{"formula": "(100)-oriented ordered Mg0.2Zn0.8O surface", "sg": "#82", "case": "film thickness 10.8 Å", "xc": "PBE", "EA [eV]": 4.51, "measured": "Mg0.2Zn0.8O (P63mc): electron affinity 3.7 eV (film, UPS and UV-vis Tauc gap)"}
{"formula": "(110)-oriented Rb2KCrF6 surface", "sg": "#225", "case": "film thickness 6.3 Å", "xc": "PBE", "EA [eV]": 1.66}
{"formula": "ordered In0.5Ga0.5Se0.5Te0.5", "sg": "#8", "case": "nanosheet, 2 layers thick", "xc": "HSE06@PBE", "EA [eV]": 4.05}
{"formula": "B2NP", "case": "(11-20)-oriented slab, ~7 Å thick, indexed on the ordered crystal's axes, outermost P replaced by Sb", "xc": "r²SCAN+D4", "EA [eV]": 3.92}
{"formula": "(100)-oriented YScN2 surface", "sg": "#129", "case": "film thickness 6.7 Å", "xc": "HSE06", "EA [eV]": 1.87}
{"formula": "(100)-oriented In2S2Se surface", "sg": "#5", "case": "film thickness 9.9 Å", "xc": "rVV10", "EA [eV]": 5.19}
{"formula": "(100)-oriented Pb3S2Se surface", "sg": "#12", "case": "film thickness 12.9 Å", "xc": "PBEsol", "EA [eV]": 3.53}
{"formula": "BiSbSe2Te", "sg": "#160", "case": "nanosheet, 2 layers thick", "xc": "PBE", "EA [eV]": 4.73}
{"formula": "4H-SnS2", "case": "nanosheet, 3 layers thick", "xc": "PBE+D3", "EA [eV]": 5.37, "measured": "SnS2 (P-3m1): electron affinity 4.16 eV (single crystal, 300 K, slight surface contamination, possible band bending, XPS and IPES)"}
{"formula": "Sc3In2N5", "sg": "I4/mmm", "case": "(110) surface, 4.5 Å film", "xc": "PBEsol", "EA [eV]": 3.51}
{"formula": "(0001)-oriented quartz-type GeO2 surface", "case": "film thickness 9.6 Å", "xc": "PBE", "EA [eV]": 4.78}
{"formula": "(100)-oriented ordered In0.75Ga0.25Te0.5Se0.5 surface", "sg": "#5", "case": "film thickness 4.1 Å", "xc": "r²SCAN", "EA [eV]": 3.84}
{"formula": "wurtzite ZnS", "sg": "P63mc", "case": "(11-20) surface, 5.8 Å film", "xc": "r²SCAN", "EA [eV]": 3.17, "measured": "ZnS (zincblende, F-43m): electron affinity 3.9 eV"}
{"formula": "(001)-oriented HfSnO4 surface", "sg": "#14", "case": "film thickness 8.1 Å", "xc": "PBE", "EA [eV]": 4.35}
{"formula": "ordered WS0.5Se1.5", "sg": "#11", "case": "nanosheet, 1-layer slab", "xc": "LDA", "remark": "doubtful", "EA [eV]": 3.58}
{"formula": "ZnTe", "sg": "F-43m", "case": "(110) surface, 10.9 Å film", "xc": "PBE", "EA [eV]": 3.59, "measured": "ZnTe (zincblende, F-43m): electron affinity 3.53 eV"}
{"formula": "(100)-oriented ordered Cd0.5Hg0.5S surface", "sg": "#31", "case": "film thickness 4.2 Å", "xc": "HSE06@PBE", "EA [eV]": 3.73}
{"formula": "(11-20)-oriented ordered Mg0.5Zn0.5Se surface", "sg": "#156", "case": "film thickness 8.2 Å", "xc": "r²SCAN+rVV10", "EA [eV]": 3.39}
{"formula": "InSb", "case": "(110)-oriented slab, roughly 9 angstroms thick", "xc": "PBE0@PBE", "EA [eV]": 3.25}
{"formula": "Hf2ZrS4Te2", "case": "neutral Zr on the Hf site (Zr_Hf) in a sheet, 36-atom host supercell", "xc": "PBE", "EA [eV]": 4.97}
{"formula": "(001)-oriented CdSe2O5 surface", "sg": "#15", "case": "film thickness 10.4 Å", "xc": "PBEsol", "EA [eV]": 3.47}
{"formula": "Pb2SSe", "sg": "P4/mmm", "case": "(110) surface, 6.0 Å film", "xc": "LDA", "EA [eV]": 3.36}
{"formula": "(11-20)-oriented YAlN2 surface", "sg": "#156", "case": "film thickness 6.9 Å", "xc": "PBEsol", "EA [eV]": 1.96}
{"formula": "(110)-oriented CsCl-type CsI surface", "case": "film thickness 6.4 Å", "xc": "HSE06", "EA [eV]": 1.27, "measured": "CsI (Pm-3m): electron affinity 0.1 eV"}
{"formula": "SnO", "sg": "Pmn21", "case": "sheet, 2 layers", "xc": "LDA", "EA [eV]": 3.43, "measured": "SnO (P4/nmm): electron affinity 3.8 eV (printed film about 4 nm thick, UPS)"}
{"formula": "SrBiS2F", "case": "nanosheet", "xc": "PBEsol", "EA [eV]": 4.42}
{"formula": "(010)-oriented Ta2O5 surface", "sg": "#65", "case": "film thickness 19.5 Å", "xc": "RPBE", "EA [eV]": 4.70, "measured": "Ta2O5 (phase not stated): electron affinity 3.3 eV"}
{"formula": "(100)-oriented ordered Ga0.5Al0.5N surface", "sg": "#31", "case": "film thickness 7.9 Å", "xc": "PBE", "EA [eV]": 3.60}
{"formula": "(11-20)-oriented In2CS surface", "sg": "#156", "case": "film thickness 7.6 Å", "xc": "PBEsol", "EA [eV]": 4.47}
{"formula": "(010)-oriented Pb3Sn2Se2Te3 surface", "sg": "#44", "case": "film thickness 12.5 Å", "xc": "HSE06", "EA [eV]": 3.42}
{"formula": "(100)-oriented orthorhombic MgSiN2 surface", "case": "film thickness 13.3 Å", "xc": "PBE", "EA [eV]": 2.59}
{"formula": "Si2N2O", "case": "(110) film, about 14 Å thick, with Sb for the outermost N", "xc": "HSE06@PBE", "EA [eV]": 4.11}